* InB3N2P2 (Cm): PBE calculated E_gap 0.00 eV
* ZrTiSi4 (Amm2): r2SCAN DOS near E_F (about ±0.4 eV) 0.252 states/eV per atom
* Nb5SiC6 (#157): MACE-MPA-0 (machine-learned potential) G_H 65.55 GPa, E_VRH 179.4 GPa, maximum zone-centre phonon frequency ω_max of the modelled cell 537.9 cm^-1
* RbCuO (#139), Ag replacing Cu, 1 in 12: PBEsol energy of substitution 0.55 eV
* HfZrTiN3 (#5): PBEsol cell parameter a 5.432 angstrom, b lattice parameter 9.405 angstrom, lattice constant c 3.134 angstrom, crystal density 9.128 g/cm^3, average nearest-neighbour interatomic distance 2.188 angstrom, mean nearest-neighbour (NN) distance of titanium for a coordination number of 6 2.198 angstrom
* Tl2AlInSe4 (100) (#121), 12.0 Å film: rev-vdW-DF2 (remark: doubtful: it includes the strain energy of another functional's geometry) specific surface energy 0.31 J m⁻²
* In4AlAs5 (#8), neutral In vacancy (site 1 of 4), 30-atom cell, from the pure elements: PBE+D3 (remark: doubtful: it includes the strain energy of another functional's geometry) E_f 3.01 eV
* Ta2WMoC4 (Amm2), neutral Ta vacancy (site 1 of 2), 24-atom cell, from the pure elements: PBEsol E_f 5.19 eV
* monoclinic HfO2 (001) (#14), 7.9 Å film: r2SCAN CBM depth below vacuum 2.73 eV; vs observed: HfO2 (phase not stated): electron affinity 2.7 eV
* γ-TaNO (001), 12.8 Å film: HSE06@PBE calculated lowest direct bandgap 3.058 eV; vs observed: bulk TaNO (C2/m): smallest direct gap 2.59 eV (powder, optical)
* GaAlN2 (#156): RPBE calculated maximum bandgap in the neighbourhood of the Fermi energy 2.721 eV, calculated occupied-unoccupied gap 2.721 eV
* merenskyite (PdTe2), (10-10) slab, 7.1 Å film: PBE DOS near E_F (about ±0.2 eV) 0.255 states/eV per atom
* Cs2Ga2Br3Cl3 (110) (#42), 7.5 Å film: r2SCAN (remark: doubtful: it includes the strain energy of another functional's geometry) specific surface energy 0.01 J m⁻²
* Hf3Zr2N5 (#166), neutral N vacancy (site 1 of 3), 30-atom cell, from the pure elements: optB88-vdW (remark: doubtful: it includes the strain energy of another functional's geometry) E_f 4.04 eV
* MgHgSe2 (#156), neutral Se vacancy (next to 3 Hg and 1 Mg), 36-atom cell, from the pure elements: LDA E_f 1.75 eV
* PbCdTe2 (11-20) (#166), 8.7 Å film: PBEsol (remark: doubtful: it includes the strain energy of another functional's geometry) specific surface energy 0.34 J m⁻²